Calculated properties

NaF (R3m) by HSE → calculated smallest direct band-gap energy Eg,dir 8.33 eV, calculated density 2.79 g/cm3, E_hull (compound itself excluded from the hull) 27 meV per atom [measured: NaF (Fm-3m): band gap = 11.5 eV; NaF (villiaumite, Fm-3m): density = 2.8 g/cm³]
CrMoO4 (Pc) by r2SCAN+U → calculated bandgap 0.39 eV
RuRh3ZnAl3 (R-3m, no. 166) by r²SCAN → shear modulus of elasticity 117 GPa, modulus of elasticity in tension 297 GPa
TaRhSn (F-43m), start: r²SCAN by GW (G₀W₀@r2SCAN) → calculated bandgap 1.41 eV
Ba2SrF6 (P-62m, no. 189) by HSE → calculated smallest direct band-gap energy Eg,dir 8.35 eV
Mo2SeI2 (P1, no. 1), treated as non-magnetic by r²SCAN → mean atomic volume 29.6 Å³ per atom
CaMg2As2 (P-3m1, no. 164) by r2SCAN+rVV10 → enthalpy of formation -1.14 eV/atom
KCuSc2S4 (Cmcm, no. 63) by r2SCAN+rVV10 → calculated density 3.34 g/cm3, E_hull (compound itself excluded from the hull) 5 meV per atom, E_coh per atom 5.01 eV/atom
K4Na3Tl2Lu9O18 (C2/m, no. 12) by r2SCANh → magnetic moment per atom 0.00 μB per atom
TlGaF4 (P4/mbm, no. 127) by HSEsol → calculated bandgap 5.36 eV
Ba2Mn3ZnP4 (C222) by r²SCAN → enthalpy of formation -0.98 eV/atom
RhBe (Pm-3m) by GGA-PBE → magnetic moment per atom 0.00 μB per atom
BaCa2Br6 (C2/c, no. 15) by r2SCAN+rVV10 → magnetic moment per atom 0.00 μB per atom
CeNb2O6 (Cmmm, no. 65) by r²SCAN → mean atomic volume 13.7 Å³ per atom
Ba2CuF6 (Cmce, no. 64) by GGA-PBE → largest atom-resolved magnetic moment 0.70 Bohr magnetons, magnetization 0.08 T, lowest energy among non-FM spin configurations, referenced to FM 0.0 meV per magnetic atom
cubic perovskite RbPbF3 (Pm-3m, no. 221) by r²SCAN → mean atomic volume 22.1 Å³ per atom
Rb4Pb3P4S15 (P1, no. 1) by r²SCAN → enthalpy of formation -0.78 eV/atom
TlCuFe2S4 (Fmm2, no. 42), transition: Néel by r2SCAN+rVV10 fit to orders → mean-field Néel temperature T_N from energy mapping 1679 K, Curie–Weiss temperature ΘCW from exchange parameters fitted to magnetic orderings -2072 K, spin-wave bandwidth from exchange constants fitted to magnetic orderings 198 meV, spin-wave speed c from a spin model fitted to the energies of magnetic orderings 68.3 km/s
NaCuMnTe2 (P63/mmc) by r²SCAN → magnetic moment per atom 0.00 μB per atom
Sc4Ru7As6 (Im-3m) by r²SCAN → calculated density 8.35 g/cm3, E_hull (compound itself excluded from the hull) -30 meV per atom, E_coh per atom 5.42 eV/atom, total DOS at the Fermi energy 0.57 per eV per atom
CrO(OH) (Pmn21, no. 31) by HSE → calculated smallest direct band-gap energy Eg,dir 4.59 eV
ThO2 (P4/nmm, no. 129) by HSE → magnetic moment per atom 0.00 μB per atom
BaPdP2 (Cmcm, no. 63) by GGA-PBEsol → calculated density 4.57 g/cm3, total DOS at the Fermi energy 0.52 per eV per atom
Ca2YF7 (C2/c) by r²SCAN → enthalpy of formation -4.29 eV/atom